Simulation summary

Within r2SCAN, Al3NP2 in P3m1, no. 156 (-0.8% (11-20) biaxial strain) is found to have a lattice parameter along the a axis of 3.593 Å, a unit-cell parameter c of 8.887 Å, a crystallographic density Dx of 2.604 g cm⁻³, an average distance from each atom to its closest neighbor of 2.115 Å, a shortest N–neighbor distance in the first coordination shell of 1.882 Å and a longest N bond length in the first coordination shell of 2.155 Å.
211 MAX phase vanadium aluminum carbide (under an applied pressure of 3 GPa) was studied in PBEsol, where its lattice parameter along the a axis equals 2.863 Å, its unit-cell parameter c equals 12.96 Å, its crystallographic density Dx equals 5.085 g cm⁻³, its average distance from each atom to its closest neighbor equals 2.167 Å, its shortest V–neighbor distance in the first coordination shell equals 1.991 Å and its longest V bond length in the first coordination shell equals 1.991 Å. In the lab, V2AlC (P63/mmc) at ambient pressure shows a = 2.914, c = 13.141 Å (polycrystal, powder X-ray diffraction) and a density of 4.81 g/cm³ (polycrystal).